Calculated properties

ScSe₂, two-dimensional structure by GGA-PBEsol => ionization potential (IP) 6.00 eV
BeCu₂Br₄ (100) (I4̄2m), 8.4 Å film by r2SCAN+SOC => ionization potential (IP) 5.79 eV
PuBr3-type NdBr₃, two-dimensional structure, 2 layers by r2SCAN+D3(BJ) => ionization potential (IP) 7.09 eV
ordered In₀.₄Ga₀.₄Al₀.₂As (100) (I4̄m2), 4.1 Å film by LDA => ionization potential (IP) 5.32 eV
clinopyroxene CaZnGe₂O₆ (001), 10.5 Å film by EV93 => ionization potential (IP) 5.71 eV
cubic ZnO₂ (001), 7.3 Å film by TM => ionization potential (IP) 5.08 eV
ilmenite-type ZnSnO3 (R-3), (10-11) surface, 17.5 Å film by r2SCAN+D3(BJ)-ATM => ionization potential (IP) 7.01 eV
ordered Mg₀.₅Zn₀.₅Te (010) (Pna2₁), 8.9 Å film by HISS => ionization potential (IP) 6.44 eV
ZnInPS (112̄0) (R3m), 8.0 Å film by HSE => ionization potential (IP) 6.15 eV
Ag3BrI2 (Imm2), (010) surface, 6.7 Å film by HSEsol => ionization potential (IP) 6.58 eV
Sr2CuGaO3S (P4/nmm), (100) surface, 9.6 Å film by r2SCAN+D4 => ionization potential (IP) 3.07 eV
HfZrSnS6, sheet by r2SCAN+rVV10 => ionization potential (IP) 6.97 eV
zinc-blende ZnTe (110), 17.1 Å film by optB86b-vdW => ionization potential (IP) 5.26 eV; vs observed: ionisation energy = 5.75 eV ((110) face)
MgZr₃Pt₂PdAl₂ (110) (Amm2), 3.5 Å film by HSE (remark: doubtful: this k-mesh is coarse for a metal) => ionization potential (IP) 3.80 eV
GaP (P42/mnm), (001) surface, 5.8 Å film by SCAN+rVV10 => ionization potential (IP) 5.51 eV; vs observed: GaP (F-43m): ionisation energy = 6 eV (approximate)
Na₂TiO₃ (001) (C2/c), 7.5 Å film by LAK => ionization potential (IP) 5.35 eV
Ca₂CdSb₂ (100) (Pnma), 10.7 Å film by HSE03 => ionization potential (IP) 3.36 eV
KZnP (112̄0) (P6̄m2), 6.0 Å film by r²SCAN => ionization potential (IP) 3.86 eV
AlNbO4 (C2/c), (010) surface, 10.1 Å film by WC => ionization potential (IP) 7.03 eV
SrMg₅P₄ (112̄0) (P3̄m1), 6.3 Å film by r²SCAN => ionization potential (IP) 4.52 eV
CdHg2Zn2Se5 (Imm2), (100) surface, 4.2 Å film by r²SCAN => ionization potential (IP) 5.51 eV
Sc4STe5 (C2/m), (010) surface, 7.8 Å film by HSE03 => ionization potential (IP) 5.00 eV
Sn₅S₆ (010) (C2/m), 11.2 Å film by r2SCAN+D3(BJ) => ionization potential (IP) 5.01 eV
Zr2N2O (C2/m), (110) surface, 11.7 Å film by r2SCAN+D3(BJ)-ATM => ionization potential (IP) 5.03 eV